DFT results

At the PBE level, CrSi₂ [I4/mmm, No. 139] shows a cell volume per atom of 11.9 Å³/atom. In experiments on CrSi2 (P6422), the volume is 12.02 Å³/atom (diffraction). At the PBE level, Hf2MoCN2 [P3m1] (-1% biaxial strain in the (0001) plane) shows a cell volume per atom of 11.3 Å³/atom.